According to SevenNet-0+D3(BJ) (machine-learned potential), Sc2ZnSiO6 (P2_1/c) (remark: without LO-TO splitting) has a highest zone-center phonon of 731 cm⁻¹. According to vdW-DF-cx, the cadmium zinc selenide CdZnSe2 (R3m) (+2% biaxial strain in (0001), no Poisson relaxation) (remark: without LO-TO splitting) has a highest zone-center phonon of 208 cm⁻¹. According to EAM (force field), Ti (titanium) (P6/mmm) (remark: without LO-TO splitting) has a highest zone-center phonon of 285 cm⁻¹. At the MACE-MPA-0 (machine-learned potential) level, SnGeSi3 (R3m) (remark: without LO-TO splitting) shows a highest zone-center phonon of 380 cm⁻¹. At the EAM (force field) level, L12 Fe3Au (remark: without LO-TO splitting) shows a highest zone-center phonon of 223 cm⁻¹. At the DFT-PBEsol level, B2 MgLi (remark: without LO-TO splitting) shows a highest zone-center phonon of 325 cm⁻¹. According to PET-OMAD-S (machine-learned potential), LiBeSb (P63mc) (remark: without LO-TO splitting) has a highest zone-center phonon of 454 cm⁻¹. At the Tersoff (force field) level, Ge3Si (R3m) (under biaxial strain of -0.75% in the (0001) plane) (remark: without LO-TO splitting) shows a highest zone-center phonon of 435 cm⁻¹. At the PET-OMat-S (machine-learned potential) level, the tungsten molybdenum silicide W2MoSi6 (C222) (under biaxial strain of -3.6% in the (010) plane) (remark: without LO-TO splitting) shows a highest zone-center phonon of 471 cm⁻¹. According to non-SCC DFTB (tight binding), SiO2 (P6222) (remark: without LO-TO splitting) has a highest zone-center phonon of 1212 cm⁻¹. When SiO2 (rutile (stishovite), P42/mnm) is measured, the highest zone-centre phonon is 967 cm⁻¹ (Raman scattering). According to MACE-MPA-0 (machine-learned potential), AgMgHBr2 (Pmmm) (remark: without LO-TO splitting) has a highest zone-center phonon of 1687 cm⁻¹. According to PET-MAD-S 1.6 (machine-learned potential), Cd5S2SeTe2 (R3m) (-2.25% strain along [0001], no Poisson relaxation) (remark: without LO-TO splitting) has a highest zone-center phonon of 286 cm⁻¹.